Computed values

Compound; Symmetry; System; measured; Theory; Remark; Result
InAgRb2Cl6 double perovskite; -; -; -; PBE0@PBE; -; calculated minimum direct band gap 3.140 eV
Mo7WN8; P3m1, #156; -; -; PBEsol; -; N(E) within ~0.4 eV of EF 0.405 states/eV per atom
beta-Pt2Si; -; +2.4% uniaxial strain along [0001]; -; r²SCAN+rVV10; -; "N(E) within ~0.2 eV of EF 0.201 states/eV per atom; strain energy 3.122 meV atom⁻¹; σ (uniaxial, tension positive) 2.983 GPa"
NbTaLi2O6; R-3, #148; +1% biaxial strain in the (10-10) plane; -; PBE; -; cell volume per atom 11 A^3/atom
Al3Ga3Zr2; P-4m2, #115; -; -; LDA; -; N(E) within ~0.2 eV of EF 0.451 states/eV per atom
Ruddlesden-Popper Sr2SnO4; I4/mmm; +2.4% biaxial strain in the (100) plane, other dimensions held; unstrained Sr2SnO4 (Cmce): optical gap 4.6 eV (roughly, at an unstated temperature, by optical absorption); HSE06@PBE; -; calculated minimum direct band gap 4.426 eV
ZnMg3Se4; P-43m, #215; on the lattice of ZnCd3Se4; -; HSE06+D3(BJ); -; calculated band gap Eg 2.8 eV
Sb4Se3SI4; Pm; -1% uniaxial strain along [100]; -; LDA; doubtful: it includes the strain energy of another functional's geometry; strain energy -0.359 meV atom⁻¹
Ti2Co2SiGe; P-6m2, #187; -; -; PBEsol; -; "N(E) within ~0.2 eV of EF 1.240 states/eV per atom; DOS spin polarization near EF -52.12 %; largest single-site spin moment (m_max) 1.079 Bohr magnetons"
GeSiO4; Cmmm; -; -; RPBE+U; -; CBM effective mass 0.31 mₑ
HfC2; P6/mmm; on the lattice of HfB2; -; rSCAN; -; "N(E) within ~0.2 eV of EF 0.284 states/eV per atom; mean magnitude of the group velocity on the Fermi surface 8.526 10⁵ m/s"
Ga3InO6; Cm, #8; -1% biaxial strain in the (010) plane; -; PBEsol; -; "d_max from In to its first coordination shell 2.189 Å; out-of-plane strain ε⊥ for the (010) orientation 0.661 %"